Computed values

compound; space group; case; functional; result; measured
Lu₂Si₂O₇; C2/m; -; DFT (PBEsol); "lattice parameter a 6.755 Å; unit cell dimension b 8.838 Å; c 4.751 Å; calculated density 6.204 g/cm3; mean nearest-neighbor separation 1.744 Å; conventional unit-cell parameter β 102.1 °"; a = 6.762, b = 8.835, c = 4.711 Å (293 K, X-ray diffraction, on the paper's own axes), density 6.23 g/cm³ (thortveitite type, monoclinic)
ordered W₀.₅Mo₀.₅SSe; P6̄m2; P incorporated on the S sublattice, 1/8 substitution; PBE+D3(BJ); "lattice parameter a 3.223 Å; c 12.25 Å; average distance from the dopant site to its 3 nearest neighbors 2.430 Å; volume change per atom -0.898 %"; -
MoReS4; Cm; -; PBE+D3(BJ); "lattice parameter a 12.14 Å; unit cell dimension b 3.115 Å; c 5.455 Å; calculated density 6.685 g/cm3; mean nearest-neighbor separation 2.385 Å; conventional unit-cell parameter β 98.70 °"; -
Ta₂ScLuO₈; P2; -; DFT (PBEsol); "lattice parameter a 4.889 Å; unit cell dimension b 5.678 Å; c 5.146 Å"; -